## Ca2Zn2S3Se (space group P3m1)
PBE results
calculated energy gap: 1.58 eV

## zircon-type VLaO₄
r2SCAN results
unit-cell parameter a: 7.462 Å
cell length c: 6.550 Å
mass density: 4.623 g cm⁻³
average nearest-neighbour interatomic distance: 1.841 Å
shortest interatomic distance: 1.716 Å
observed: a = 7.458, c = 6.542 Å (X-ray diffraction)

## FeCoNi (space group Imm2), neutral Fe vacancy, 27-atom cell
r2SCAN results
remark: doubtful
net magnetic moment of the simulation cell (spin only): 43.56 μ_B

## α′-Ga₂S₃ (space group Cc, No. 9), (010)-oriented surface, 6.4 Å thick film
PBE results
electron affinity (EA): 3.77 eV

## Pb₆S₅Se (space group P3̄m1, No. 164), Cu incorporated on the Pb sublattice (site 3 of 3), 5.56% Cu doping
PBE0 results
calculated width of the largest electronic gap close to EF: 1.081 eV
calculated HOMO-LUMO gap: 0.352 eV
net magnetic moment of the simulation cell (spin only): 0.986 μ_B
largest on-site spin moment: 0.048 μ_B

## Ti₂CN (space group P4/mmm, No. 123), (110)-oriented surface, 4.3 Å thick film
PBEsol results
E_vac − EF: 3.39 eV

## RhRu₃ (space group Cmcm, No. 63)
PET-OMAD-S (machine-learned potential) results
remark: without LO-TO splitting
highest optical phonon frequency at Γ: 253 cm-1

## CdAs₂O₆ (space group P3̄1m, No. 162)
LDA results
calculated width of the largest electronic gap close to EF: 1.962 eV
calculated HOMO-LUMO gap: 1.962 eV

## rutile VO2 (space group P42/mnm), (001) surface, 7.0 Å film
PBEsol results
E_vac − EF: 4.71 eV
observed: VO2 (P21/c): work function = 4.81 eV

## HfWO4 (space group F222)
PBE results
electronic DOS in a window of about ±0.4 eV centered on the Fermi energy: 0.456 states/eV per atom

## V₂Ta (space group I4₁/amd, No. 141), (001) biaxial strain, ε∥ = -1.5%
r2SCAN results
remark: doubtful: the average over energy may be far from the value at the Fermi level itself, and can even change the other way
electronic DOS in a window of about ±0.4 eV centered on the Fermi energy: 0.937 states/eV per atom

## VCu₂KSe₄ (space group Ama2, No. 40)
PBE results
unit-cell parameter a: 7.744 Å
b: 18.91 Å
cell length c: 5.623 Å
observed: a = 7.58, b = 18.484, c = 5.565 Å (293 K, diffraction, on the paper's own axes)

## V2AlC MAX phase (space group P63/mmc)
PBEsol results
electronic DOS in a window of about ±0.4 eV centered on the Fermi energy: 0.545 states/eV per atom

## AlGa₂N₃ (space group P3m1, No. 156), C incorporated on the N sublattice (site 5 of 6), 16.7% C doping
PBE results
remark: doubtful
calculated width of the largest electronic gap close to EF: 0.694 eV
observed: AlGa2N3 (alloy, P63mc): band gap = 4.09 eV (film, photoluminescence peak)

## ordered Sn₀.₁₂₅Ge₀.₈₇₅ (space group Cm, No. 8), As incorporated on the Sn sublattice, substituted fraction x = 1/4
r2SCAN results
calculated HOMO-LUMO gap: 0.000 eV

## In4Se3S (space group Cm), sheet, 2 layers
r2SCAN+D3(BJ) results
harmonic mean of the directional hole effective masses: 3.271 mₑ

## Ti8C5 (space group R-3m), neutral Ti vacancy (3-fold site), 26-atom cell
PBEsol results
electronic DOS in a window of about ±0.4 eV centered on the Fermi energy: 0.614 states/eV per atom

## Ru (space group Fm3̄m, No. 225), (001)-oriented surface, 3.8 Å thick film
LDA results
electronic DOS in a window of about ±0.2 eV centered on the Fermi energy: 1.889 states/eV per atom

## VWO₄ (space group Cmmm, No. 65)
PET-OMat-S (machine-learned potential) results
remark: doubtful: it relaxed to a cell whose proportions differ from the given one's by over 8%
bulk modulus K: 211 GPa

## Al₂NiPt (space group P2₁, No. 4), (100)-oriented surface, 9.5 Å thick film
PBEsol results
electronic DOS in a window of about ±0.2 eV centered on the Fermi energy: 0.384 states/eV per atom

## Mg2SnSiN4 (space group I-4), (100) surface, 4.7 Å film
PBEsol results
calculated direct band gap: 0.874 eV

## Ti₄ZrHfN₆ (space group C2/m, No. 12), neutral vacant Ti site (site 1 of 2), 24 atoms per supercell, pure elements as reference
PET-OMAD-S (machine-learned potential) results
E_form: 3.71 eV

## InGa3O6 (space group Cm), neutral O vacancy (site 1 of 6), 30-atom cell, from the pure elements
RPBE results
remark: doubtful: it includes the strain energy of another functional's geometry
E_form: 3.56 eV

## Sn3Si (space group P-4m2)
BLYP results
mixing energy relative to Si and Sn in the Fd3̄m structure: 123.8 meV atom⁻¹